Calculated properties

Formula, Symmetry, System, Method, Remark, Result, lab value
Ba₂IrAu, "R3m, no. 160", "biaxial ε∥ = -2.4%, (0001) plane", r²SCAN, "doubtful: the average over energy may be far from the value at the Fermi level itself, and can even change the other way", DOS near EF (about ±0.2 eV) 0.666 states/eV per atom, -
SrH2F4, Fddd, -, EV93, doubtful, harmonic mean of the directional hole effective masses 5.113 mₑ, -
Ni₂Au₃CuSn₆, "P3̄1c, no. 163", pressure: 4 GPa, PBEsol, -, DOS near EF (about ±0.4 eV) 0.376 states/eV per atom, -
Au8In2SnPbSb4, Cmmm, -, HSEsol+SOC, -, calculated band gap 0.00 eV, -
Cs3Ag2I, P4/mmm, -, HSE06, -, calculated direct band gap 1.294 eV, -
PbZn₂O₃, "Immm, no. 71", in the unit cell of BaZn₂O₃, DSH, -, calculated band gap 3.09 eV, -
Ti₃VMo₄Pd₄, "Amm2, no. 38", -, r²SCAN, -, DOS near EF (about ±0.4 eV) 0.639 states/eV per atom; energy relative to the I4mm ordering -0.222 meV/atom, -
Ta7Ir, Pm-3, -, r²SCAN, -, Poisson's ratio (Hill) 0.313; vL (polycrystal) 4.592 km s⁻¹; transverse sound velocity vt of the polycrystalline aggregate 2.395 km s⁻¹; Debye characteristic temperature from elastic data 306.2 K, -
Ga₂B₂N₃Sb, "P3m1, no. 156", in the unit cell of Ga₂B₂N₃As, vdW-DF-cx, -, DOS near EF (about ±0.2 eV) 0.185 states/eV per atom, -
Nb4Au3, P6/mmm, -, HISS, -, calculated band gap 0.00 eV, -
Cd₄IrAuIn₂, "P6̄m2, no. 187", -, PET-MAD-S 1.6 (machine-learned potential), -, arithmetic mean of the Voigt and Reuss shear moduli 25.04 GPa; E_VRH 68.76 GPa; single-crystal elastic constant C11 139.0 GPa; single-crystal elastic constant C12 95.40 GPa; single-crystal elastic constant C13 51.85 GPa; single-crystal elastic constant C33 140.4 GPa, -
Mn₄SnC₂As, "P6̄m2, no. 187", in the unit cell of Mn₄GeC₂As, r²SCAN, doubtful, orbital magnetic moment μL of the most magnetic species 0.008 μ_B, -
HfSnPtTe₆, "P3m1, no. 156", pressure: 4.5 GPa, TM, -, DOS near EF (about ±0.2 eV) 0.386 states/eV per atom, -
RbCuGe₂, "P4₂/mmc, no. 131", -, MACE-MPA-0 (machine-learned potential), -, atomic volume 44.5 Å^3/atom, -
Nb3TiB2Sn2, P3m1, on the lattice of Nb3TiC2Sn2, r²SCAN, -, single-crystal elastic constant C33 314.2 GPa; single-crystal elastic constant C44 137.5 GPa; Poisson's ratio (Hill) 0.268; vL (polycrystal) 6.328 km s⁻¹; transverse sound velocity vt of the polycrystalline aggregate 3.562 km s⁻¹; Debye characteristic temperature from elastic data 471.4 K, -
Ca₂CrO₄, "I4/mmm, no. 139", ferromagnetic, r²SCAN, -, DOS near EF (about ±0.4 eV) 0.308 states/eV per atom; spin polarization near the Fermi level 99.92 %; largest single-site spin moment (m_max) 1.922 μ_B, -
MgSnC2N4, R-3m, -, PET-OMat-S (machine-learned potential), -, single-crystal elastic constant C44 6.87 GPa; Poisson's ratio (Hill) 0.423; vL (polycrystal) 5.026 km s⁻¹; transverse sound velocity vt of the polycrystalline aggregate 1.831 km s⁻¹; Debye characteristic temperature from elastic data 257.9 K, -
Ta₃Co₄Ge₄, "Immm, no. 71", -, optB86b-vdW, doubtful: it includes the strain energy of another functional's geometry, heat of formation -0.29 eV/atom, -
SrMgNiPdSi₂, "Cm, no. 8", -, PBEsol, -, atomic volume 18.2 Å^3/atom, -
MgSc₂ZrO₆, "R3, no. 146", -, SCAN, -, atomic volume 11.6 Å^3/atom, -
SiAs, Pnnm, at 8 GPa, TM, -, DOS near EF (about ±0.2 eV) 0.247 states/eV per atom, -
Fe₅Pb, "P4/mmm, no. 123", spin polarization neglected, HSE06, -, DOS near EF (about ±0.4 eV) 1.040 states/eV per atom, -
Na₂CdBr₄, "Cmmm, no. 65", -, rSCAN, -, calculated band gap 3.73 eV, -
Cs2NiF6, Fm-3m, -, LDA, -, atomic volume 17.1 Å^3/atom, -
Na₂ScRuO₆, "P4/mmm, no. 123", "67% unlike-species pairs, P4/mmm ordering", OFR2, -, net magnetic moment μ 0.09 Bohr magnetons per atom, -
Ba₂Mg₂Sb₂O, "I4/mmm, no. 139", -, r²SCAN, -, heat of formation -1.49 eV/atom, -
BaPO3, Fm-3m, -, AM05, -, me* 0.33 mₑ, -
ordered Sn₀.₁₈₇₅Ge₀.₇₅Si₀.₀₆₂₅, "R3m, no. 160", "biaxial ε∥ = +1.6%, (0001) plane", HSE06, -, calculated band gap 0.00 eV, -
ZnS₂C₂Se₆F₆, "R3̄, no. 148", -, r²SCAN+D3(BJ), -, density ρ 3.704 g/cm3; average distance from each atom to its closest neighbor 1.902 Å; lattice constant a 6.030 Å; c 31.67 Å; average first-shell bond length around the Se site 2.527 Å, -
Li₂HgGeS₂Se₂, "Fmm2, no. 42", -, HSE06, -, compression modulus 39 GPa, -
ScMnIr₄, "F4̄3m, no. 216", in the unit cell of ScMnNi₄, rMS-RPBEl, -, DOS near EF (about ±0.2 eV) 0.746 states/eV per atom; spin polarization near the Fermi level 7.60 %; largest single-site spin moment (m_max) 3.816 μ_B, -
chalcopyrite silver aluminum telluride, -, "+3% (100) biaxial strain, out-of-plane dimension fixed", mBJ, -, calculated direct band gap 1.817 eV, unstrained AgAlTe2 (I-42d): band gap 2.35 eV